First-principles data

Q: What does LDA give for diamond cubic elemental tin?
A: The average volume per atom is 34.3 Å^3/atom.
Experiment gives Sn (Fd-3m) a volume of 34.19 Å³/atom (diffraction).

Q: What does PBE give for B1 scandium(III) nitride (ε_[110] = +2.4%, uniaxial)?
A: The average volume per atom is 11.7 Å^3/atom.
As measured, unstrained ScN (Fm-3m) has a volume of 10.94 Å³/atom (diffraction).

Task: estimate the PBEsol result for rhombohedral TaMoCN [R3m, no. 160].
Answer: average volume per atom 10.6 Å^3/atom

Task: estimate the CHGNet 0.3.0+D3(BJ) (machine-learned potential) result for tetragonal Sr₂TiSnO₆ [I4/m, no. 87] (ε_[001] = -1.6%, uniaxial).
Answer: average volume per atom 12.6 Å^3/atom